Computed values

Within TPSSh, Pb4SSe2Te [P2/m] is found to have a computed band-gap energy of 0.63 eV.
CaMgPb2P4 [I-42m] was studied in CAM-B3LYP, where its computed band-gap energy equals 2.65 eV.
SrNa2S2 [I4/mmm] was studied in DFT-HSE06, where its computed band-gap energy equals 3.28 eV.
Within DFT-r2SCAN, Pt2AgIn4 [R-3m] is found to have a computed band-gap energy of 0.00 eV.
BaNiPb3 [I4mm] was studied in DFT-HSE06, where its computed band-gap energy equals 0.00 eV.
Lu2Cu2S5 [P42/m] (on the lattice of La2Cu2S5) was studied in DFT-r2SCAN, where its computed band-gap energy equals 0.00 eV.
In2Al4P5Sb [P3m1] was studied in AM05, where its computed band-gap energy equals 0.35 eV.
Within GW (G0W0 from HSE06), hexagonal LiO [P63/mmc] (biaxially strained by -4.5% in the (10-10) plane) is found to have a computed band-gap energy of 7.02 eV. When unstrained LiO (P63/mmc) is measured, the optical gap is 3.0 eV (powder, 295 K, UV/Vis diffuse reflectance).
Within WC, NiCu [C2] is found to have a computed band-gap energy of 0.00 eV.
Within SCAN+rVV10, AuSb4 [I41/a] is found to have a computed band-gap energy of 0.00 eV.
C16H4F6As2S2 [P-1] was studied in DFT (LDA), where its computed band-gap energy equals 1.19 eV.
Within PBEsol+DMFT, Gd2Rh3Al [R-3m] (at 5 GPa) (remark: 4f levels left out) is found to have a computed band-gap energy of 0.00 eV.
C3H7PO2 [P-1] (at 1 GPa) was studied in HSE06+D3, where its computed band-gap energy equals 5.51 eV.
Within DD-r2SCANH, N3Cl [Cmc21] (at 1 GPa) is found to have a computed band-gap energy of 5.55 eV.
Within PBEsol+DMFT, FeSeO [P21/c] is found to have a computed band-gap energy of 0.47 eV.
AgCuHgGeTe4 [I-4] (+1.6% uniaxial strain along [110]) was studied in B3LYP, where its computed band-gap energy equals 0.42 eV.
Ag4Cd2SnGeS8 [Pm] was studied in DFT-HSE06, where its computed band-gap energy equals 1.61 eV.
CuCrTe2 [R-3m] (at 4 GPa) was studied in DFT-r2SCAN, where its computed band-gap energy equals 0.00 eV.
Within DFT-HSE06, TaMoNiAl [F-43m] (uniaxially strained by +1.5% along [001], zero transverse strain) is found to have a computed band-gap energy of 0.00 eV.
N2Se3O [Cc] was studied in HSE06+D3(BJ), where its computed band-gap energy equals 2.32 eV.
C4H5BrN2O [P-1] (biaxially strained by -2% in the (001) plane) was studied in r2SCANh, where its computed band-gap energy equals 4.90 eV.
Ba3ZnAs2O [P4/mmm] (at 2 GPa) was studied in DFT-HSE06, where its computed band-gap energy equals 0.98 eV.
Within DFT-HSE06, In2SnS [Pmn21] (lattice fixed to that of In2SnSe) is found to have a computed band-gap energy of 0.00 eV.
Pb3SnTe4 [C2/m] (-1% biaxial strain in the (001) plane) was studied in DFT-HSE06, where its computed band-gap energy equals 0.71 eV.